{"compound": "magnesium tin nitride", "space_group": "R3m", "system": "+3% biaxial strain in the (11-20) plane", "method": "LDA", "lowest optical-branch frequency at the BZ center (negative for an imaginary mode) [1/cm]": 114.6}
{"compound": "SrCaHfPbO6", "space_group": "F-43m", "method": "SevenNet-l3i5 (machine-learned potential)", "ΔHf [eV per atom]": -2.4}
{"compound": "HfO8PbSi2", "space_group": "I-4m2", "method": "GGA-PBEsol", "reciprocal of the direction-averaged inverse hole effective mass [m_0]": 2.332}
{"compound": "GaInN2", "space_group": "R3m", "method": "LDA", "computed smallest valence-to-conduction band gap at the same k-point [eV]": 0.404, "experiment": "In0.5Ga0.5N (alloy, wurtzite, P63mc): band gap 1.75 eV (film, 295 K, optical absorption)"}
{"compound": "AlCoMoTi", "space_group": "F-43m", "method": "PET-OMat-S (machine-learned potential)", "incompressibility [GPa]": 155}
{"compound": "FeNiPt2", "space_group": "P4/mmm", "method": "r²SCAN", "density of states N(E) averaged over approximately EF ± 0.2 eV [states/eV per atom]": 0.556, "spin polarisation near the Fermi level [%]": -50.84, "largest single-site spin moment (m_max) [μB]": 3.451}
{"compound": "F2HIn", "space_group": "P4/mmm", "system": "+3% biaxial strain in the (001) plane", "method": "GGA-PBE", "a-axis length [angstrom]": 4.382, "unit-cell parameter c [angstrom]": 3.688, "crystallographic density Dx [g/cc]": 3.607, "mean nearest-neighbor separation [angstrom]": 2.018, "shortest F–neighbor distance in the first coordination shell [angstrom]": 2.191, "first-shell F bond distance (max.) [angstrom]": 2.191}
{"compound": "Ba4PbSn5O15", "space_group": "P4/mmm", "system": "+4.5% shear strain between [100] and [001]", "method": "r²SCAN", "computed smallest valence-to-conduction band gap at the same k-point [eV]": 2.100}
{"compound": "MgO4Zn3", "space_group": "P3m1", "system": "-2.4% biaxial strain in the (0001) plane", "method": "GGA-PBEsol", "reciprocal of the direction-averaged inverse hole effective mass [m_0]": 0.770, "E(ε) − E(0) [meV per atom]": 9.706, "average in-plane stress (tensile positive) [GPa]": -5.377}
{"compound": "CoLi2Na3O4", "space_group": "Pmn21", "method": "r²SCAN", "magnetization M [μB per atom]": 0.0}
{"compound": "Ge3SO6", "space_group": "P21/m", "method": "rev-vdW-DF2", "avg. 1NN shell distance (Ge site) [angstrom]": 2.114}
{"compound": "B2 CoAl", "space_group": "Pm-3m", "method": "RPBE", "remark": "without LO-TO splitting", "highest-frequency Γ mode without LO–TO splitting [1/cm]": 320}
{"compound": "NbTe4W", "space_group": "P-6m2", "system": "+3.6% uniaxial strain along [1-100]", "method": "LAK", "computed VBM–CBM gap [eV]": 0.0}
{"compound": "SeTeZr", "space_group": "P-6m2", "system": "+2% uniaxial strain along [11-20], other dimensions held", "method": "LDA", "E(ε) − E(0) [meV per atom]": 2.348, "uniaxial stress (tension positive) [GPa]": 1.666}
{"compound": "MoO2S2W", "space_group": "P-6m2", "system": "at 4 GPa", "method": "PBE+D3(BJ)", "density of states N(E) averaged over approximately EF ± 0.2 eV [states/eV per atom]": 0.112}
{"compound": "MgS4Te2Zn5", "space_group": "P3m1", "system": "+4.5% biaxial strain in the (0001) plane, other dimensions held", "method": "HSE06@PBE", "computed smallest valence-to-conduction band gap at the same k-point [eV]": 1.106}
{"compound": "8H-SiC", "space_group": "P63mc", "method": "r²SCAN", "me* [m_0]": 0.38, "experiment": "SiC (phase not stated): electron mass 0.6 m_e (mean value)"}
{"compound": "B4CaLi8O12Sr", "space_group": "P2/m", "system": "+1.5% shear strain between [001] and [010]", "method": "HSE06@PBE", "remark": "doubtful: the step to a band edge, which was taken from another method's bands, may not hold here", "computed VBM–CBM gap [eV]": 6.3}
{"compound": "S3SeW2", "system": "two-dimensional (2D) nanosheet, +4% biaxial strain in its plane", "method": "GFN1-xTB (tight binding)", "reciprocal of the direction-averaged inverse hole effective mass [m_0]": 0.849, "E(ε) − E(0) [meV per atom]": 37.56, "avg. in-plane σ2D (tension > 0) [N/m]": 4.646}
{"compound": "Hg2S3SeZn2", "space_group": "P3m1", "system": "on the lattice of Cd2Zn2S3Se", "method": "GGA-PBEsol", "remark": "without LO-TO splitting", "highest-frequency Γ mode without LO–TO splitting [1/cm]": 333}
{"compound": "aluminum trichloride", "system": "two-dimensional (2D) nanosheet, +1% biaxial strain in its plane", "method": "HSE06@PBE", "valence band maximum below the vacuum level [eV]": 9.0}
{"compound": "C5Nb2TaW3", "space_group": "Cm", "method": "MACE-MPA-0 (machine-learned potential)", "cell volume per atom [Å3/atom]": 12}
{"compound": "Ca3F8Mg", "space_group": "Cmmm", "method": "GGA-PBE", "ΔHf [eV per atom]": -3.7}
{"compound": "TiTaWMo", "space_group": "Cmm2", "system": "-0.8% biaxial strain in the (010) plane", "method": "EAM (force field)", "cell volume per atom [Å3/atom]": 17}